Calculated properties

Task: estimate the r²SCAN with spin–orbit coupling result for C6H4AgN5 (space group P-1).
Answer: SOC-corrected r2SCAN band gap 2.86 eV

In experiments on Cd2P3Cl (C2/c), the band gap is 1.87 eV (powder).
Task: estimate the r²SCAN with spin–orbit coupling result for Cd2P3Cl (space group C2/c).
Answer: SOC-corrected r2SCAN band gap 1.48 eV

Task: estimate the r²SCAN with spin–orbit coupling result for AuInSe2 (space group C2).
Answer: SOC-corrected r2SCAN band gap 1.70 eV

Task: estimate the r²SCAN with spin–orbit coupling result for CuCsCl2 (space group R-3m).
Answer: SOC-corrected r2SCAN band gap 3.41 eV

Task: estimate the r²SCAN with spin–orbit coupling result for C19H17NaO19Zn3 (space group P1).
Answer: SOC-corrected r2SCAN band gap 3.81 eV

Task: estimate the r²SCAN with spin–orbit coupling result for Li2N8H24Te2 (space group P-1).
Answer: SOC-corrected r2SCAN band gap 1.63 eV

Task: estimate the r²SCAN with spin–orbit coupling result for K2Ca(CO3)2 (space group R-3m).
Answer: SOC-corrected r2SCAN band gap 5.14 eV

Task: estimate the r²SCAN with spin–orbit coupling result for β-WLa2O6.
Answer: SOC-corrected r2SCAN band gap 3.63 eV